First-principles data

crystal; space group; case; method; result; measured
ordered In0.5Sc0.5N; Cm; -; r2SCAN meta-GGA; "calculated widest DOS gap near the Fermi level EF 2.075 eV; calculated E_LUMO − E_HOMO 2.075 eV"; -
ordered Mg0.75Zn0.25O; P2/m; -; DFT (PBE); "calculated widest DOS gap near the Fermi level EF 2.716 eV; calculated E_LUMO − E_HOMO 2.716 eV"; -
ordered HfS1.5Se0.5; -; neutral Hf monovacancy (VHf) (next to 5 S and 1 Se) in a sheet, cell size N_atoms = 36; r2SCAN meta-GGA; "calculated widest DOS gap near the Fermi level EF 1.735 eV; calculated E_LUMO − E_HOMO 1.735 eV"; -
BaSr2Ti3O9; P-3m1; neutral O vacancy (site 1 of 2), 30-atom cell; r2SCAN meta-GGA; "calculated widest DOS gap near the Fermi level EF 2.426 eV; calculated E_LUMO − E_HOMO 0.000 eV"; -
marcasite FeS2; Pnnm; neutral S vacancy, 24-atom cell; HSE06 hybrid DFT; "calculated widest DOS gap near the Fermi level EF 1.693 eV; calculated E_LUMO − E_HOMO 1.693 eV"; -
alpha-cadmium indium selenide; -; (001) biaxial strain, ε∥ = +1%; r2SCAN0; "calculated widest DOS gap near the Fermi level EF 2.712 eV; calculated E_LUMO − E_HOMO 2.712 eV"; unstrained CdIn2Se4 (P-42m): band gap = 1.55 eV (photocurrent spectral response in a photoelectrochemical cell)
diamond (carbon); -; substitutional N impurity (NC), 1 of 54 replaced; non-SCC DFTB (tight binding); "calculated widest DOS gap near the Fermi level EF 7.713 eV; calculated E_LUMO − E_HOMO 0.000 eV"; undoped C (diamond, Fd-3m): band gap = 5.5 eV
ordered YGa0.5Al0.5O3; R3; Hf incorporated on the Y sublattice (HfY) (site 1 of 2), 1 of 8 replaced; HSE06@PBE; "calculated widest DOS gap near the Fermi level EF 5.032 eV; calculated E_LUMO − E_HOMO 0.970 eV; M_tot per cell 1 μB; largest local magnetic moment (spin contribution) 0.280 μB"; -
InGaAlAs3; Cm; neutral In-on-Al antisite (InAl) (site 2 of 2), cell size N_atoms = 36; DFT-LDA; "calculated widest DOS gap near the Fermi level EF 0.502 eV; calculated E_LUMO − E_HOMO 0.502 eV"; -
corundum-type indium sesquioxide; R-3c; -; LAK; "calculated widest DOS gap near the Fermi level EF 2.079 eV; calculated E_LUMO − E_HOMO 2.079 eV"; optical gap = 3.08 eV (rhombohedral (corundum-type), from the matched diffraction card and hexagonal indexing, powder, UV-visible absorption)
ordered CuAl0.5Ga0.5Se2; I-4; neutral Ga-on-Al antisite (GaAl), cell size N_atoms = 40; r2SCAN0+D4; "calculated widest DOS gap near the Fermi level EF 2.409 eV; calculated E_LUMO − E_HOMO 2.409 eV"; undoped CuAl0.5Ga0.5Se2 (alloy): band gap = 2.21 eV (single crystal, 10 K, from A exciton series, wavelength-modulated reflectivity)
ordered Hf0.5Zr0.25Ti0.25O2; Pmm2; -; r2SCANh; "calculated widest DOS gap near the Fermi level EF 3.299 eV; calculated E_LUMO − E_HOMO 3.299 eV"; -
Cd3Ga2O6; Cm; -; PBE0; "calculated widest DOS gap near the Fermi level EF 1.583 eV; calculated E_LUMO − E_HOMO 1.583 eV"; -
InGa3GeO8; P1; neutral O self-interstitial (O_{i}), cell size N_atoms = 26; DFT (PBE); "calculated widest DOS gap near the Fermi level EF 1.486 eV; calculated E_LUMO − E_HOMO 1.486 eV"; -
MoF3; R-3c; -; HSE06@PBE; "calculated widest DOS gap near the Fermi level EF 3.821 eV; calculated E_LUMO − E_HOMO 3.821 eV; largest local magnetic moment (spin contribution) 2.346 μB"; ordered moment = 3 μB (rhombohedral VF3 type, for Mo, approximate, neutron diffraction)
AlAs; I-4m2; Ge substituting for As, under -1% of biaxial strain in the (001) plane, 1 in 27; B3LYP; "calculated widest DOS gap near the Fermi level EF 1.495 eV; calculated E_LUMO − E_HOMO 0.483 eV; M_tot per cell 1 μB; largest local magnetic moment (spin contribution) 0.183 μB"; undoped AlAs (phase not stated): band gap = 2.24 eV (4 K)
ordered Ba0.5Sr0.5Hf0.5Ti0.5O3; I-4; Ta incorporated on the Ti sublattice (TaTi), 1 of 4 replaced; DFT (PBEsol); "calculated widest DOS gap near the Fermi level EF 2.678 eV; calculated E_LUMO − E_HOMO 0.000 eV"; -
Al3PAs2; P3m1; -; B3LYP; "calculated widest DOS gap near the Fermi level EF 2.735 eV; calculated E_LUMO − E_HOMO 2.735 eV"; -
ordered Mg0.5Cd0.5In2O4; F-43m; -; DFT-LDA; "calculated widest DOS gap near the Fermi level EF 1.355 eV; calculated E_LUMO − E_HOMO 1.355 eV"; -
ordered W0.5Mo0.5O3; P4/nmm; N incorporated on the O sublattice (NO) (next to 1 W), 1 of 24 replaced; B3LYP; "calculated widest DOS gap near the Fermi level EF 0.524 eV; calculated E_LUMO − E_HOMO 0.000 eV; M_tot per cell 1 μB; largest local magnetic moment (spin contribution) 0.609 μB"; -
ordered Y3Sc0.5Ga0.5N4; C2/m; -; r2SCAN+rVV10+SOC; "calculated widest DOS gap near the Fermi level EF 0.726 eV; calculated E_LUMO − E_HOMO 0.726 eV"; -
Ga6P3AsSb2; Pm; neutral Sb-on-P antisite (SbP) (site 3 of 3), cell size N_atoms = 24; PBE0; "calculated widest DOS gap near the Fermi level EF 1.275 eV; calculated E_LUMO − E_HOMO 1.275 eV"; -
SmSI-type hafnium chloronitride; -; O incorporated on the Cl sublattice (OCl), +1.6% biaxial strain in the (0001) plane (indexed on the ordered cell), 12.5% O doping; DFT-LDA; "calculated widest DOS gap near the Fermi level EF 2.241 eV; calculated E_LUMO − E_HOMO 0.000 eV"; undoped HfNCl (β, R-3m): band gap = 3.5 eV (indirect, approximate)
Sn3S2Se4; P3m1; -; r2SCAN+rVV10; "calculated widest DOS gap near the Fermi level EF 0.870 eV; calculated E_LUMO − E_HOMO 0.870 eV"; -